Calculated properties

According to SCAN+rVV10, LiRbGeF6 [P312] has a volume of 14.9 Å³ per atom.

According to HSE, SnPt2ZnSr [I-4m2] has a calculated band gap of 0.00 eV.

At the GGA-PBEsol level, MoVSi2 [P2/m] shows a lowest optical phonon at the zone centre (negative if imaginary) of -122.1 cm⁻¹.

At the PBEsol+D3 level, Mg6TeS5 [Cm] shows an energy of formation of -1.27 eV per atom.

According to PET-MAD-S 1.6 (machine-learned potential), SnHgAu2S3Te [Cm] has a bulk modulus of 25 GPa.

According to r²SCAN+D4, MgAs2O6 [P-31m] has a calculated smallest direct gap of 4.139 eV.

At the SevenNet-l3i5 (machine-learned potential) level, Ti4InC2S [P-6m2] (remark: without LO-TO splitting) shows a top optical phonon of 559 cm⁻¹.

At the PET-OMat-S (machine-learned potential) level, In3BNSb3 [R3m] shows an energy of formation of 0.36 eV per atom.

According to PET-OMat-S (machine-learned potential), Fe2TaZr [P4/mmm] has a volume of 15.2 Å³ per atom.

According to PET-OMat-S (machine-learned potential), NiRuSc2 [Fm-3m] has a lowest optical phonon at the zone centre (negative if imaginary) of 153.7 cm⁻¹.

According to r²SCAN, Al2GaFe3 [P4/mmm] (remark: doubtful: it relaxed to a cell whose proportions differ from the given one's by over 8%; without LO-TO splitting) has a top optical phonon of 370 cm⁻¹.

At the HLE16 level, BiK2LiCl6 [R3] shows a calculated smallest direct gap of 4.617 eV.

According to LDA, ordered Ge0.75Si0.25 [C2/m] has an energy of formation of 0.01 eV per atom.

At the r²SCAN level, ordered Cd0.5Hg0.25Zn0.25Te [P-4m2] shows a hole mass (harmonic mean over directions) of 0.156 m_e.

According to r²SCAN, VCuCdO4 [Cm] (remark: without LO-TO splitting) has a top optical phonon of 766 cm⁻¹.

In experiments on La2Ti2O7 (P21), the static permittivity is 47 (ceramic, at 7.8 GHz). At the r²SCAN level, La2Ti2O7 [C2/m] shows a static permittivity of 12.4.

According to PET-OMAD-S (machine-learned potential), MoWGe4 [Cmmm] has a highest zone-centre vibration of the computed cell of 255.6 cm⁻¹ and an energy of mixing from WGe2 and MoGe2 in the I4/mmm structure of -1.511 meV/atom.

At the HSE level, ZrTe2 (zirconium ditelluride) [Fd-3m] shows a volume of 31.9 Å³ per atom.

At the HSE level, AlInBAs3 [Pmn21] (at the lattice parameters of InAlBP3) shows a calculated band gap of 0.77 eV.

In the lab, Bi6Ca4O13 (Amm2) shows a band gap of 2.82 eV (powder, diffuse reflectance). According to DD-r²SCANH, Bi6Ca4O13 [Amm2] has a calculated smallest direct gap of 3.667 eV.

According to HSE, BaHgSbH [P4/nmm] has a calculated band gap of 0.00 eV.

At the PET-OMat-S (machine-learned potential) level, Ag2PbTe3 [Imm2] shows a bulk modulus of 35 GPa.

According to LDA, SrMn2Sb2 [P-3m1] (remark: not the ground state; doubtful) has a volume of 23.0 Å³ per atom.

According to r²SCAN, BaSr2CaO4 [Cmmm] has a longest distance from Ba to its first shell of neighbours of 2.691 Å.

At the GGA-PBEsol level, Rh3InSrBaO8 [R3m] shows a bulk modulus of 123 GPa.

According to PET-OMat-S (machine-learned potential), ordered Cs0.5K0.5InO [Cm] (applied [001]–[010] shear of +2.4%) (remark: without LO-TO splitting) has a top optical phonon of 362 cm⁻¹.

At the r²SCAN level, MgZn6O7 [Imm2] shows an energy of formation of -1.80 eV per atom.

At the SevenNet-0 (machine-learned potential) level, ScCuSi2O6 [R32] shows a lowest optical phonon at the zone centre (negative if imaginary) of -145.6 cm⁻¹.

At the HSE level, BaCa2SeO6 [R-3] (-2% biaxial strain in the (0001) plane) shows a volume of 13.8 Å³ per atom.

At the r²SCAN level, ordered TiPtNiIn0.5Al0.5 [P-4m2] (uniaxially strained by -0.5% along [001]) shows a lowest optical phonon at the zone centre (negative if imaginary) of 60.12 cm⁻¹.

At the HSE level, RbLi2SbBr6 [R-3] (+1.6% biaxial strain in the (0001) plane, other dimensions held) shows a mean distance to the nearest neighbour of 2.830 Å, a shortest distance from Li to its first shell of neighbours of 2.744 Å and a longest distance from Li to its first shell of neighbours of 2.869 Å.

According to GGA-PBEsol, Mo2Si3C5 [R3m] (-1.5% [0001] uniaxial strain, lateral dimensions fixed) (remark: without LO-TO splitting) has a top optical phonon of 814 cm⁻¹.